r2SCAN+rVV10 gives NbTaLiNaO6 (R3, #146) a mean atomic volume of 11 Å^3/atom.
PBEsol predicts that GdKO2 (R-3m, #166) has a mean atomic volume of 16 Å^3/atom.
PBE+D3(BJ) predicts that HgBrI (P-4m2, #115) has a mean atomic volume of 36 Å^3/atom.
SevenNet-0 (machine-learned potential) predicts that Sn2GePb (P3m1, #156) has a mean atomic volume of 35 Å^3/atom.
PBEsol predicts that Ge7Si3 (R3m, #160) has a mean atomic volume of 22 Å^3/atom.
Experiment gives GaAs (F-43m) a volume of 22.59 Å³/atom (diffraction). LDA gives wurtzite GaAs a mean atomic volume of 22 Å^3/atom.
CHGNet 0.3.0 (machine-learned potential) predicts that HgMgF4 (Cmmm, #65) ((100) in-plane biaxial strain of +1.6%) has a mean atomic volume of 15 Å^3/atom.
PBEsol predicts that CoNi4Si10 (R-3m) (-0.75% uniaxial strain along [0001]) has a mean atomic volume of 13 Å^3/atom.
r2SCAN gives Zn2SSe (R-3m, #166) a mean atomic volume of 17 Å^3/atom.
MACE-MPA-0+D3(BJ) (machine-learned potential) predicts that Ga3InSe2S2 (P3m1, #156) (uniaxial strain ε = -3% along [1-100]) has a mean atomic volume of 24 Å^3/atom.
Experimentally, Ta (Im-3m) has a volume of 18.06 Å³/atom (diffraction). PBEsol gives Ta (Im-3m) a mean atomic volume of 18 Å^3/atom.
PBE predicts that Li3PTe4 (I-42m, #121) has a mean atomic volume of 30 Å^3/atom.